Calculated properties

Ti2Co2Pd2GaAl (space group P-4m2); HSE03; magnetic moment 0.49 μB/atom
UNi2Ge2 (space group I4/mmm), +1% biaxial strain in the (100) plane; PBEsol; volume 15.5 Å³/atom [lab value: unstrained UNi2Ge2 (I4/mmm): volume = 15.96 Å³/atom (diffraction)]
MnPtCu2 (space group P4/mmm); HSE06; computed band gap 0.00 eV
FeCo3Si2 (space group C2/m), at 7.5 GPa; HSE06 (remark: doubtful); computed band gap 0.00 eV
Ti4O5 (space group I4/m), +2% biaxial strain in the (100) plane; r2SCAN; volume 10.3 Å³/atom
CrCo3 (space group Pm-3m); MS-PBEl; density of states within about 0.2 eV of the Fermi level 1.304 states/eV per atom; mean Fermi velocity 2.254 10⁵ m/s
HfZrN2 (space group P-6m2); r2SCAN; formation energy -1.88 eV/atom
C10H10Cl2HgN6O2 (space group P-1); DD-RSH-CAM; computed smallest direct gap 6.090 eV
RbNbS3 (space group Amm2), on the lattice of KNbS3; HSE06; computed band gap 0.46 eV
RbMnTe2 (space group I-4m2); PBEsol; density of states within about 0.2 eV of the Fermi level 0.413 states/eV per atom; mean Fermi velocity 3.917 10⁵ m/s; spin polarisation near the Fermi level 99.96 %; largest spin moment on one atom 3.754 μB; magnetocrystalline anisotropy (positive for an easy axis) 0.196 meV/atom; magnetocrystalline anisotropy per volume (positive for an easy axis) 0.951 MJ/m³
NbPdSi (space group Pnma), +2% uniaxial strain along [100]; PBEsol+DMFT; largest lasting moment of a d shell in the paramagnet 0.106 μB; largest instantaneous moment of a d shell 1.741 μB; mass enhancement of the quasiparticles 1.100
tetragonal cesium lead tribromide, +2.4% biaxial strain in the (001) plane, other dimensions held; PET-MAD-S 1.6 (machine-learned potential); energy relative to the unstrained cell 6.141 meV/atom; mean in-plane stress, positive in tension 0.916 GPa
SiSSe (space group P2_1/c), -1% uniaxial strain along [001]; r²SCAN+D3(BJ) (remark: doubtful); hole mass (harmonic mean over directions) 1.639 m_e
ZrHfCu (space group I4mm); r2SCAN; formation energy -0.15 eV/atom
BaZrTiO5 (space group C2/c); N12-SX; onset of strong absorption (10 per μm) 5.827 eV; reflectance at 589 nm 10.56 %; refractive index at 589 nm 1.963; extinction coefficient at 589 nm 0.000; refractive index at 193 nm 2.713; extinction coefficient at 193 nm 0.784
Ti2NbTe4 (space group C2/m); HSE06; largest spin moment on one atom 1.036 μB
Mn2Ga2Si (space group P-3m1); PET-OMat-S (machine-learned potential); formation energy -0.17 eV/atom
disilver dimolybdate (space group P-1); PBE0-1/3; computed band gap 5.08 eV [lab value: band gap = 2.63 eV (diffuse reflectance)]
NpCl3 (space group P63/m); HSE06+SOC; largest spin moment on one atom 3.620 μB; largest orbital moment on one atom, in size 5.530 μB
KTlO (space group C2/m), -3.6% uniaxial strain along [010]; DD-PBE0; computed smallest direct gap 2.943 eV
Ba2SrIn2As4 (space group C2/m), +2.4% biaxial strain in the (001) plane; Hartree-Fock (remark: doubtful); computed smallest direct gap 5.497 eV
orthorhombic tridymite (silicon dioxide) (space group C222_1); HSE06; volume 15.6 Å³/atom [lab value: volume = 15.08 Å³/atom (diffraction)]
Ti3Cr2N4 (space group C2/m), at 4 GPa; r2SCAN; lattice constant a 9.844 Å; lattice constant b 2.893 Å; lattice constant c 7.396 Å; density 5.836 g/cm³; mean distance to the nearest neighbour 1.969 Å; mean distance from the Cr site to its 4 nearest neighbours 1.954 Å
Ir5Ag (space group P4/mmm); LAK; density of states within about 0.2 eV of the Fermi level 0.844 states/eV per atom
Zr2GeC MAX phase (space group P63/mmc), +2.25% biaxial strain in the (0001) plane; r2SCAN; volume 17.0 Å³/atom
uranium oxysulphide (space group P4/nmm); HSEsol; largest spin moment on one atom 1.989 μB [lab value: ordered moment = 1.9 μB (for U, neutron diffraction)]
C18H12N4 (space group P-1), at 1 GPa; HISS; computed smallest direct gap 2.475 eV
Cs2NaCrF6 (space group Fm-3m); HSE06; lattice constant a 8.760 Å; density 4.494 g/cm³; mean distance to the nearest neighbour 2.218 Å [lab value: a = 8.706 Å (cubic elpasolite, high-pressure form)]
Sr5Se2S2Te (space group Immm); HSE06; volume 30.9 Å³/atom
UFe4C4 (space group I4/m); r2SCAN; density of states within about 0.2 eV of the Fermi level 0.690 states/eV per atom; spin polarisation near the Fermi level -22.84 %; largest spin moment on one atom 1.732 μB
HfPt2S2Se4 (space group P3m1), -2.4% biaxial strain in the (0001) plane; HSE06+D3; volume 21.6 Å³/atom
LiFeN (space group Pmn2_1); SevenNet-0 (machine-learned potential); formation energy -0.39 eV/atom